Calculated properties

compound, space group, theory, result, lab value
SrMg3SiN4, I41/a, HSE06, calculated minimum direct energy gap 4.15 eV; calculated band gap in the presence of spin-orbit coupling 3.80 eV; calculated density 3.63 g/cm3; formation energy ΔEcp relative to the most competing phases -46 meV atom⁻¹, band gap = 3.9 eV (approximate)
PbMg2O4, Imma, HSE06, calculated minimum direct energy gap 2.54 eV, -
SiSe, P21/c, HSE06, calculated minimum direct energy gap 1.03 eV, -
Li2 Si1 Te4 Zn1, I-42m, HSE06, calculated minimum direct energy gap 1.84 eV; calculated band gap in the presence of spin-orbit coupling 1.59 eV; calculated density 4.44 g/cm3; formation energy ΔEcp relative to the most competing phases 24 meV atom⁻¹, -
Ga1 Na1 Te2, I4/mcm, HSE06, calculated minimum direct energy gap 1.03 eV, -
In1 Sc1 Te3, R3m, HSE06, calculated minimum direct energy gap 1.31 eV, -
Cu2 Ge1 Mg1 Te4, I-42m, HSE06, calculated minimum direct energy gap 0.95 eV, -
Ag1 Na1 O1, I4/mmm, HSE06, calculated minimum direct energy gap 2.64 eV, -
fergusonite LuNbO4, -, HSE06, calculated minimum direct energy gap 5.42 eV; calculated density 7.73 g/cm3; formation energy ΔEcp relative to the most competing phases -90 meV atom⁻¹, -
Ga2SnTe, I-42d, r²SCANh, calculated minimum direct energy gap 0.75 eV; calculated band gap in the presence of spin-orbit coupling 0.57 eV; calculated density 5.39 g/cm3; formation energy ΔEcp relative to the most competing phases 33 meV atom⁻¹, -
Hg2 Mg1 Te3, Imm2, HSE06, calculated minimum direct energy gap 1.00 eV, -
ScInF6, R-3, HSE06, calculated minimum direct energy gap 8.38 eV, -
F11 Mn5 O1, P1, r²SCAN+U, calculated minimum direct energy gap 0.62 eV, -
BaHCl, P4/nmm, HSE06, calculated minimum direct energy gap 4.53 eV; calculated density 4.12 g/cm3; formation energy ΔEcp relative to the most competing phases -32 meV atom⁻¹, "density = 4.08 g/cm³ (PbClF type, 298 K)"
As4 Ga2 Sr3, C2/c, HSE06, calculated minimum direct energy gap 1.47 eV, -
Fe1 P4 Si4, P1, HSE06, calculated minimum direct energy gap 2.08 eV, "smallest direct gap = 1.29 eV (powder, diffuse reflectance)"